compound  space group  system  method  remark  result  observed
Sc3AlAsS3  Immm  -  GGA-PBEsol  -  E_f -1.5 eV per atom  -
Zr2AuZn  Pmm2  -  r²SCAN+rVV10  doubtful: it includes the strain energy of another functional's geometry  E_f -0.4 eV per atom  -
wurtz-kesterite copper zinc silicon sulfide  -  -1.2% biaxial strain in the (100) plane  SevenNet-l3i5 (machine-learned potential)  -  atomic volume 18 Å³/atom  unstrained Cu2ZnSiS4 (Pmn21): volume 18.26 Å³/atom (296 K, diffraction)
BaZnO2  P3121  -  r²SCAN  -  ⟨ε∞⟩ 3.873; n_avg (long-wavelength limit, mean over directions) 1.968; birefringence (ne − no) 0.012  -
Zn2Si2P2SbAs  C2  -  HSE  -  E_f -0.2 eV per atom  -
Ga4P3Sb  Amm2  on the lattice of In4P3Sb  r²SCAN  without LO-TO splitting  maximum zone-center phonon frequency (no LO-TO splitting) 275 1/cm  -
VAuGa  P-62m  -  r²SCAN  not the ground state  net magnetic moment μ 0.8 μB/atom  -
Mg2Zn3STe4  R3m  -  GGA-PBEsol  doubtful  εs 10  -
CsCuTe  P-6m2  -  r²SCAN  -  lowest zone-center optical phonon frequency (negative if imaginary) 61.38 1/cm; isotropic average of the lattice thermal conductivity tensor at 300 K 2.242 W/(m K); phonon thermal conductivity κph in the plane normal to c at 300 K 2.597 W/(m K); κL along the c axis at 300 K 1.532 W/(m K); κl,avg (300 K, no isotope scattering) 2.255 W/(m K)  -
Sr2MgZn  P4mm  -  r²SCAN+SOC  -  atomic volume 34 Å³/atom  -
Nb4Mo3Pt  Pmmm  +4.5% biaxial strain in the (001) plane  r²SCAN  -  atomic volume 17 Å³/atom  -
YScPd2  Fm-3m  -  PET-OMat-S (machine-learned potential)  -  bulk modulus B 97 GPa  -
KTlAu4Nb2S8  Pm  -  vdW-DF-C09  -  direction-averaged hole mass mh (harmonic mean) 0.849 m0  -
RbHg4P2Bi  R-3m  -  r²SCAN  -  atomic volume 29 Å³/atom  -
LaTi2GaC  P4/mmm  -  SCAN+rVV10  doubtful: the cells may be in different spin or electronic states, so their differences needn't come from the stated change  density of electronic states g(E) within roughly 0.2 eV on either side of the Fermi level 0.693 states/eV per atom  -
Sn5Si2C  P3m1  -  SevenNet-0 (machine-learned potential)  doubtful: it relaxed to a cell whose proportions differ from the given one's by over 8%; without LO-TO splitting  maximum zone-center phonon frequency (no LO-TO splitting) 701 1/cm  -